Simulation summary

Q: What does DFT (PBEsol) give for the SnMgO2(010) surface (P2_1/m, No. 11) (7.0 Å film)?
A: The surface energy is 0.79 J/m².

Q: What does DFT (PBE) give for neutral V(P) (site 2 of 2) in ordered In0.5Ga0.5P0.75As0.25 (Cmm2, No. 35) (32-atom cell) (remark: doubtful: the moment doesn't fit the electron count, so bands are partly filled on this k-mesh)?
A: The net spin moment of the cell is 0.852 μB and the largest spin moment on one atom is 0.051 μB.

Q: What does PET-OMat-S (machine-learned potential) give for the (11-20) surface of ZnSiPAs (R3m) (5.7 Å film)?
A: The surface energy is 0.65 J/m².

Task: estimate the HSE06@PBE result for the (010) surface of InGa2As3 (Cmc21) (10.6 Å film).
Answer: calculated smallest direct gap 1.447 eV

Task: estimate the optB86b-vdW result for a (100) film of VO2 (about 9 Å thick, with Se for the outermost O).
Answer: density of states within about 0.2 eV of the Fermi level 0.464 states/eV per atom, spin polarisation near the Fermi level 72.82 % and largest spin moment on one atom 1.439 μB

Q: What does DFT (PBEsol) give for a (11-20)-oriented slab of NiCu (about 7 Å thick ({110} on the underlying cubic axes), with Ru for the outermost Cu)?
A: The work function is 4.59 eV.

Task: estimate the PET-OMAD-S (machine-learned potential) result for Mg2Zn2STe3 (Cm).
Answer: bulk modulus 45 GPa

Task: estimate the DFT (PBE) result for a neutral O vacancy (site 1 of 3) in Ta2O5 (Pbam) (28-atom cell).
Answer: mean outward shift of the defect site's first shell of neighbours 0.001 Å and largest shift of a host atom 0.241 Å

Task: estimate the DFT (PBE) result for Sn(Mo) in MoRuN2 (P6_3/mmc, No. 194) (12.5% Sn).
Answer: density of states within about 0.4 eV of the Fermi level 0.754 states/eV per atom

Q: What does DFT (r2SCAN) give for the CeCo2Si2(100) surface (I4/mmm, No. 139) (3.9 Å film)?
A: The surface energy is 1.84 J/m².

Q: What does DFT (PBE) give for a (0001)-oriented slab of Pt2Ni (about 13 Å thick ({111} on the underlying cubic axes), with Ir for the outermost Pt)?
A: The work function is 5.51 eV.

Task: estimate the DFT (PBE) result for the Sn3SiGeC3(11-20) surface (R3m, No. 160) (3.6 Å film).
Answer: work function 4.29 eV

Q: What does DFT (PBEsol) give for the (11-20) surface of CuCrS2 (R3m) (3.5 Å film) (remark: doubtful: differences from other cells or methods may come from unequal k-meshes, smearings or other settings)?
A: The largest spin moment on one atom is 2.537 μB.

Q: What does PET-OMat-S (machine-learned potential) give for lutetium disilicate (Lu2Si2O7) (C2/m, No. 12)?
A: The volume is 12.7 Å³ per atom.
Experimentally, it has a volume of 12.51 Å³/atom (293 K, diffraction).

Task: estimate the MACE-MPA-0 (machine-learned potential) result for B12GeC2 (Cm, No. 8).
Answer: shear modulus (Hill average) 129.9 GPa, Young's modulus (Hill average) 321.1 GPa, highest zone-centre vibration of the computed cell 1223 cm⁻¹, Poisson's ratio (Hill average) 0.236, longitudinal speed of sound in a polycrystal 10.94 km/s and transverse speed of sound in a polycrystal 6.432 km/s

Q: What does MACE-MPA-0 (machine-learned potential) give for the ordered Ga0.2Al0.8Sb(100) surface (Imm2, No. 44) (4.4 Å film)?
A: The surface energy is 0.45 J/m².